Simulation summary

alpha-lead(II) oxide, biaxial ε∥ = -0.5%, (001) plane by r2SCAN+D3(BJ) => atomic volume 19.8 Å3/atom [experimental value: unstrained PbO (P4/nmm): volume 19.64 Å³/atom (diffraction)]
MoSi6Ta2 in C222, no. 21 by PBEsol => atomic volume 14.0 Å3/atom
copper indium telluride in R-3m, no. 166 by PBEsol => atomic volume 23.9 Å3/atom [experimental value: CuInTe2 (I-42d): volume 29.33 Å³/atom (diffraction)]
AlCo4Mo in F-43m, no. 216 by EAM (force field) => atomic volume 13.3 Å3/atom
AlNbC2 in P-6 by PBE => atomic volume 11.7 Å3/atom
CdSb in Pbca by PBE+D3 => atomic volume 29.4 Å3/atom [experimental value: volume 28.46 Å³/atom (diffraction)]
CoFe2Ni in Cmmm, no. 65 by PET-OMat-S (machine-learned potential) => atomic volume 11.2 Å3/atom
CaMnO3 in P63/mmc by r2SCAN (remark: not the ground state) => atomic volume 11.1 Å3/atom
vesignieite (BaCu3H2O10V2) in C2/m, no. 12, biaxial ε∥ = -1%, (010) plane by PET-MAD-S 1.6 (machine-learned potential) => atomic volume 11.6 Å3/atom [experimental value: unstrained BaCu3H2O10V2 (C2/m): volume 11.64 Å³/atom (diffraction)]
Al5InN6 in P3m1, no. 156, 15 GPa by PBEsol => atomic volume 10.5 Å3/atom
C2HfSi in R3m, no. 160, uniaxial [1-100] strain of +1% by PET-OMat-S (machine-learned potential) => atomic volume 13.4 Å3/atom
AsLiNa2O4 in P-6m2, no. 187 by revPBE => atomic volume 12.9 Å3/atom
GaGeHSr in P3m1, no. 156, biaxial ε∥ = -1%, (10-10) plane by PET-OMat-S+D3(BJ) (machine-learned potential) => atomic volume 18.4 Å3/atom
Co3Pd in P-3m1, no. 164, uniaxial [0001] strain of +3% by PBEsol => atomic volume 11.8 Å3/atom
magnesium ditelluride in P63/mmc, no. 194 by rSCAN => atomic volume 33.0 Å3/atom [experimental value: MgTe2 (Pa-3): volume 28.89 Å³/atom (diffraction)]
KCuMoN2 in P-4m2 by SevenNet-l3i5 (machine-learned potential) => atomic volume 16.6 Å3/atom
Cd7Si in P4/mmm by PBEsol => atomic volume 20.5 Å3/atom
mercury telluride in P63/mmc, no. 194 by PET-MAD-S 1.6 (machine-learned potential) => atomic volume 35.6 Å3/atom [experimental value: HgTe (F-43m): volume 33.50 Å³/atom (diffraction)]
PbSnTe2 in R-3m, no. 166 by PBE => atomic volume 34.2 Å3/atom
CuGdLaO4 in I4mm, no. 107, biaxial ε∥ = +1.5%, (001) plane by PBE => atomic volume 14.1 Å3/atom
Na2SbNbO6 in R-3 by vdW-DF-C09 => atomic volume 11.9 Å3/atom
In2PAs in P-4m2, +1% biaxial strain in the (001) plane by PBEsol => atomic volume 26.9 Å3/atom
bcc antimony by r2SCAN => atomic volume 26.9 Å3/atom [experimental value: Sb (R-3m): volume 29.96 Å³/atom (4 K, diffraction)]
Bi4Se3 in R-3m, no. 166 by PBEsol => atomic volume 29.6 Å3/atom [experimental value: volume 30.08 Å³/atom (diffraction)]